Simulation summary

MACE-MPA-0 (machine-learned potential) run on A15 Nb₃In finished: cell volume per atom = 19 Å3/atom [expt.: volume 18.64 Å³/atom (diffraction)]
PET-OMat-S (machine-learned potential) run on Pt2Mo-type VNi2 (Immm) finished: cell volume per atom = 11 Å3/atom [expt.: volume 11.57 Å³/atom (diffraction)]
EAM (force field) run on Pt₂CoNi₅ (Immm) finished: cell volume per atom = 12 Å3/atom
PBEsol run on TaSi₃C₂Ge₂ (P3m1) finished: cell volume per atom = 16 Å3/atom